First-principles data

Sc$_{5}$GaN$_{6}$ in Pmmm | HSE06 | calculated band gap: 1.34 eV
zinc-blende GaAs, +1% (110) biaxial strain | Tersoff (force field) | volume: 22.9 Å³ per atom [measured: unstrained GaAs (F-43m): volume 22.59 Å³/atom (diffraction)]
Cs$_{2}$PbF$_{6}$ in P$\bar{3}$m1 | GGA-PBEsol | shear modulus (Hill average): 10.06 GPa | Young's modulus (Hill average): 26.13 GPa | elastic constant C11: 38.70 GPa | elastic constant C12: 16.74 GPa | elastic constant C13: 14.60 GPa
hexagonal close-packed Al, +3.6% shear, axes [1$\bar{1}$00] and [0001] | EAM (force field) (remark: without LO-TO splitting) | top optical phonon: 290 cm⁻¹
LiSc$_{2}$NbO$_{6}$ in R3, (0001) in-plane biaxial strain of +4.5%, no out-of-plane cell relaxation | GGA-PBEsol | lowest optical phonon at the zone centre (negative if imaginary): 125.8 cm⁻¹
ScRhPd$_{2}$ in P4/mmm | r²SCAN | density: 9.741 g/cm³ | mean distance to the nearest neighbour: 2.780 Å | lattice constant a: 3.932 Å | lattice constant c: 3.978 Å | mean distance from the Pd site to its 12 nearest neighbours: 2.791 Å
ordered Ga$_{0.25}$In$_{0.75}$Sb$_{0.75}$As$_{0.25}$ in Pmm2 | GGA-PBEsol | lowest optical phonon at the zone centre (negative if imaginary): 34.22 cm⁻¹
HfZrS3Se in Pm, +1% uniaxial strain along [001] | DSH | calculated band gap: 1.78 eV
KInO$_{2}$ in P6$_{3}$/mmc | MACE-MPA-0 (machine-learned potential) | energy of formation: -1.71 eV per atom
HgAlInSe4 in I-4 | PET-OMAD-S (machine-learned potential) | bulk modulus: 31 GPa
In$_{4}$Sb$_{3}$Bi in P$\bar{4}$3m, (001) in-plane biaxial strain of +4.5%, no out-of-plane cell relaxation | r²SCAN | mean distance to the nearest neighbour: 2.941 Å | shortest distance from In to its first shell of neighbours: 2.933 Å | longest distance from In to its first shell of neighbours: 2.985 Å
SbScO$_{3}$ in R3m | r²SCAN (remark: doubtful) | hole mass (harmonic mean over directions): 1.730 m_e
WSe$_{3}$ in Im$\bar{3}$, -2% (001) biaxial strain | GGA-PBEsol (remark: without LO-TO splitting) | top optical phonon: 289 cm⁻¹
ScPtNiGa in P$\bar{6}$m2 | LDA | energy of formation: -0.84 eV per atom
CB$_{4}$Cl$_{6}$O in R3m | r2SCAN+D3(BJ) | energy of formation: -0.83 eV per atom
ordered Ti$_{0.2}$Hf$_{0.8}$ in R$\bar{3}$m, constrained to the TiTa$_{4}$ lattice | HSE06 | density of states within about 0.2 eV of the Fermi level: 1.214 states/eV per atom
ordered Zr$_{0.5}$Ti$_{0.5}$NiGe$_{2}$ in P4mm, at a pressure of 20 GPa | GGA-PBEsol | density of states within about 0.2 eV of the Fermi level: 0.625 states/eV per atom
Al$_{2}$Ga$_{3}$N$_{4}$P in Imm2 | AM05 | volume: 12.5 Å³ per atom
InPt$_{2}$Te$_{3}$ in P$\bar{3}$m1 | r²SCAN | resistivity times mean free path, ρλ (along c): 15.77 10⁻¹⁶ Ω m²
BaCaN4 in C2, -3% biaxial strain in the (001) plane | HSE06 (remark: doubtful: the k-mesh, or the interpolation on it, may be too coarse; without LO-TO splitting) | top optical phonon: 1681 cm⁻¹
Ti$_{5}$Te in Cmmm, at a pressure of 12 GPa | WC | density of states within about 0.2 eV of the Fermi level: 1.329 states/eV per atom
Sc$_{6}$Ir$_{3}$RuTl$_{2}$ in I4mm | vdW-DF | density of states within about 0.4 eV of the Fermi level: 0.450 states/eV per atom
SbCrO$_{3}$ in R3c | vdW-DF-cx | energy of formation: -1.67 eV per atom
Cu$_{2}$ZnSiS$_{2}$Te$_{2}$ in Fmm2 | PET-MAD-S 1.6+D3(BJ) (machine-learned potential) | shear modulus (Hill average): 30.03 GPa | Young's modulus (Hill average): 78.74 GPa | Poisson's ratio (Hill average): 0.311 | longitudinal speed of sound in a polycrystal: 4.596 km/s | transverse speed of sound in a polycrystal: 2.407 km/s | elastic Debye temperature: 287.7 K